compound & symmetry & theory & remark & result & measured \\
\hline
inverse spinel NiGa$_{2}$O$_{4}$ & #74 & r²SCAN+U & without scattering by spins & κ$_{ph}$,a (300 K, r2SCAN+U BTE) 35.77 W/m-K; lattice thermal conductivity along the b axis at room temperature (BTE, r2SCAN+U) 35.39 W/m-K; c-axis lattice thermal conductivity at room temperature from the Boltzmann transport equation with r2SCAN+U 36.80 W/m-K; largest eigenvalue of κ$_{lat}$ (r2SCAN+U, phonon BTE, T = 300 K) 36.80 W/m-K; κ$_{l}$,avg (300 K, isotopically pure, BTE, r²SCAN+U) 36.56 W/m-K & NiGa2O4 (alloy, Fd-3m): thermal conductivity = 9 W/(m K) (film, 50 nm, 295 K, time-domain thermoreflectance), thermal conductivity = 4 W/(m K) (film, 40 nm, 295 K, time-domain thermoreflectance) \\
monoclinic NiRh$_{3}$O$_{6}$ & #10 & r²SCAN, with independent particles & - & optical constant k of the film at 365 nm 1.82; film n at 365 nm 2.86 & - \\